According to r2SCANh, layered LiVO2 (R-3m) has a computed minimum direct band gap of 2.20 eV.

At the HSEsol level, InSb shows a computed minimum direct band gap of 0.41 eV. Measurements on it find a band gap of 0.17 eV (sphalerite, 300 K, direct).

At the r2SCAN0 level, AgCd2GaS4 (Pmn21) (on the r2SCAN structure) shows a computed minimum direct band gap of 3.16 eV. In the lab, it shows a band gap of 2.15 eV (300 K).

At the HSE level, CdTl4I6 (P4/mnc) shows a computed minimum direct band gap of 2.93 eV. As measured, CdTl4I6 (P4/mnc) has a band gap of 2.8 eV (direct).

According to B3LYP, CdCl2-type CoCl2 (R-3m) (cell and atomic positions from r²SCAN+U+rVV10) (remark: it relaxed far from the starting structure) has a computed minimum direct band gap of 4.04 eV. Measurements on it find an optical gap of 3.35 eV (single crystal, charge-transfer absorption edge).

At the PBE0 level, Li2B4O7 (I41cd) shows a computed minimum direct band gap of 8.33 eV. Experimentally, it has an optical gap of 7.3 eV (absorption edge).

According to PBE0, chalcopyrite AlCuTe2 (lattice parameters and atomic positions from r2SCAN+rVV10) has a computed minimum direct band gap of 2.90 eV. In experiments on it, the band gap is 2.06 eV (chalcopyrite, 300 K).

At the revTPSS level, Cs2AgBiCl6 double perovskite (Fm-3m) shows a computed minimum direct band gap of 2.88 eV.